| Formula | Symmetry | System | observed | Functional | Volume [Å³/atom] |
|---|---|---|---|---|---|
| trigonal tellurium | - | - | volume 33.94 Å³/atom (diffraction) | TPSS | 34.7 |
| InGa3NSb3 | R3m | - | - | PET-OMAD-S (machine-learned potential) | 24.5 |
| NbTaAgLiO$_{6}$ | R3 | - | - | GGA-PBEsol | 11.4 |
| AuTe₂I | No. 51 | uniaxially strained by +1.5% along [001] | unstrained AuTe2I (Pmma): volume 30.24 Å³/atom (diffraction) | r²SCAN | 32.1 |
| Cd$_{4}$TeSe$_{3}$ | P$\bar{4}$3m | - | - | PBEsol+D3 | 29.0 |
| PtCo$_{2}$RuSi$_{8}$ | Pmmm | - | - | MACE-MPA-0 (machine-learned potential) | 14.2 |
| Al$_{2}$Cr$_{3}$Ta$_{5}$C$_{6}$ | P3m1 | +3% biaxial strain in the (0001) plane | - | PET-OMat-S (machine-learned potential) | 12.4 |
| In$_{2}$SeS | Pm | -1.2% biaxial strain in the (001) plane | - | PBE+D3(BJ) | 27.4 |
| ZrSiO$_{4}$ (zirconium silicate) | P321 | - | ZrSiO4 (I41/amd): volume 10.95 Å³/atom (diffraction) | GGA-PBE | 20.9 |
| BaSrZr2O6 | P4/mmm | - | - | GGA-PBEsol | 14.4 |
| Hf2WNb2N5 | Immm | - | - | GGA-PBEsol | 10.7 |
| SrTiO$_{3}$ (strontium titanate) | P6$_{3}$/mmc | - | SrTiO3 (Pm-3m): volume 11.91 Å³/atom (diffraction) | r²SCAN | 12.3 |